Computed values

orthorhombic Sr2Ru4Si3Ge (Amm2, #38) (under 5 GPa pressure) was studied in DFT-PBEsol, where its atomic volume equals 17 Å³ per atom.
In the lab, unstrained ZnTe (F-43m) shows a band gap of 2.39 eV (2 K). hexagonal zinc telluride (P6422, #181) (-2.4% [1-100] uniaxial strain, lateral dimensions fixed) was studied in DFT-HSE06, where its theoretical bandgap equals 1.5 eV.
Within DFT-HSE06, CdZn2HgSe3Te (Cm) is found to have a theoretical bandgap of 0.8 eV.
monoclinic Sr2Cd4AlInSi2 (C2, #5) (under 0.5 GPa pressure) was studied in OFR2, where its atomic volume equals 23 Å³ per atom.
TlCdRhCl6 (P312) (-0.5% biaxial strain in the (10-10) plane) was studied in optB88-vdW, where its ΔE vs. the undeformed cell equals 0.200 meV per atom and its half-trace of the in-plane stress tensor (compression negative) equals -0.138 GPa.
monoclinic BaCuAuF6 (barium copper gold fluoride) (C2, #5) was studied in DFT-PBEsol (remark: without LO-TO splitting), where its highest optical phonon frequency at Γ equals 542 cm⁻¹.
orthorhombic In2S2Se (Imm2, #44) was studied in DFT-PBEsol, where its wavenumber of the lowest-lying optical phonon at the Brillouin zone centre (negative if imaginary) equals 10.01 cm⁻¹.
Within rev-vdW-DF2, monoclinic Rb2K2AuICl2 (P2/m, #10) (remark: doubtful) is found to have a hole effective mass (harmonic mean over directions) of 1.644 m₀.
AuPbCl3 (Pm) was studied in DFT-r2SCAN, where its electron effective mass equals 1.24 m₀.
cubic IrRhZnAl intermetallic (F-43m, #216) was studied in DFT-HSE06, where its theoretical bandgap equals 0.0 eV.
trigonal LaH2I (P-3m1, #164) (+5.4% shear deformation between [11-20] and [0001]) was studied in DD-r2SCANH, where its theoretical bandgap equals 3.7 eV.
hexagonal SrCo3Ga2 intermetallic (P6/mmm, #191) was studied in DFT (LDA), where its density of electronic states g(E) within roughly 0.2 eV on either side of the Fermi level equals 1.264 states/eV per atom, its spin polarization near E_F equals -49.51 % and its maximum site-projected spin moment equals 0.484 μB.
orthorhombic PbSi9 (lead silicide) (Imm2, #44) was studied in DFT-PBEsol, where its E_f equals 0.1 eV per atom.
Within DFT-r2SCAN, trigonal CdZnS2 (cadmium zinc sulfide) (P3m1, #156) (under biaxial strain of -1% in the (0001) plane) is found to have an ε_⊥ (normal to the (0001) plane) of 0.730 %.
LuTaP2 (P63/mmc) was studied in DFT-HSE06 (remark: without LO-TO splitting), where its highest optical phonon frequency at Γ equals 393 cm⁻¹.
Mg3Zn2Se5 (I-4m2) (+3% uniaxial strain along [110], other dimensions held) was studied in DFT-r2SCAN (remark: without LO-TO splitting), where its highest optical phonon frequency at Γ equals 332 cm⁻¹.
Within r2SCAN+SOC, RbKAu2SeS (Amm2) (+0.5% biaxial strain in the (001) plane) is found to have an atomic volume of 31 Å³ per atom.
Within rSCAN, MgCdPb4S2Se4 (Cm) is found to have a hole effective mass (harmonic mean over directions) of 0.329 m₀.
Within TM, orthorhombic SrCu3O4 (strontium copper oxide) (Cmmm, #65) (uniaxial strain ε = -1.5% along [010]) is found to have a density of electronic states g(E) within roughly 0.2 eV on either side of the Fermi level of 0.072 states/eV per atom, a spin polarization near E_F of 38.48 % and a maximum site-projected spin moment of 0.482 μB.
Measurements on unstrained Sb2S3 (Pnma) find a volume of 24.38 Å³/atom (293 K, diffraction). Within rVV10, monoclinic antimony sulfide (P21/c, #14) (under biaxial strain of +1.6% in the (010) plane) is found to have an atomic volume of 27 Å³ per atom.
tetragonal K2Ti2F4BrCl3 (I4mm, #107) was studied in DFT-PBEsol, where its E_f equals -2.5 eV per atom.
Rb3VO4 (I-42m) (on the lattice of K3VO4) was studied in DFT-PBEsol, where its wavenumber of the lowest-lying optical phonon at the Brillouin zone centre (negative if imaginary) equals -54.84 cm⁻¹, its average high-frequency dielectric constant equals 2.899, its mean long-wavelength refractive index equals 1.703 and its optical birefringence (extraordinary minus ordinary) equals 0.000.
rhombohedral Y2VCu3 intermetallic (R-3m, #166) was studied in DFT-r2SCAN, where its atomic volume equals 18 Å³ per atom.
BiSbSSe2 (P3m1) was studied in optPBE-vdW, where its wavenumber of the lowest-lying optical phonon at the Brillouin zone centre (negative if imaginary) equals 41.50 cm⁻¹.
monoclinic FrCs2I3F6 (C2/m, #12) was studied in r2SCAN+D4, where its electron effective mass equals 0.97 m₀.
Within DFT-HSE06, tetragonal Sc4AuCu3 intermetallic (P4/mmm, #123) is found to have an atomic volume of 18 Å³ per atom.
As measured, LiIrGa2 (Fm-3m) has a = 6.004 Å (diffraction). cubic LiIrGa2 intermetallic (Fm-3m, #225) was studied in DFT-r2SCAN, where its crystal density equals 10.27 g/cm3, its avg. NN distance r_NN equals 2.610 angstrom, its cell parameter a equals 6.028 angstrom and its average Ir-site bond length (8 nearest neighbors) equals 2.610 angstrom.
orthorhombic Ti5Pb intermetallic (Cmmm, #65) was studied in MACE-MPA-0 (machine-learned potential) (remark: without LO-TO splitting), where its highest optical phonon frequency at Γ equals 217 cm⁻¹.
tetragonal SrMgPt2Al intermetallic (I-4m2, #119) (with the lattice vectors of CaMgPt2Al) was studied in DFT-HSE06 (remark: without LO-TO splitting), where its highest optical phonon frequency at Γ equals 340 cm⁻¹.
monoclinic Rb2AuCuSe2 (rubidium gold copper selenide) (C2/m, #12) was studied in DFT-PBEsol (remark: without LO-TO splitting), where its highest optical phonon frequency at Γ equals 316 cm⁻¹.
rhombohedral Ge5S4Se (R-3m, #166) was studied in DFT-PBEsol, where its E_f equals -0.3 eV per atom.
Experimentally, ScVO4 (I41/amd) has a volume of 11.79 Å³/atom (296 K, diffraction). Within PET-MAD-S 1.6+D3(BJ) (machine-learned potential), ScVO4 (P2/c) is found to have an atomic volume of 10 Å³ per atom.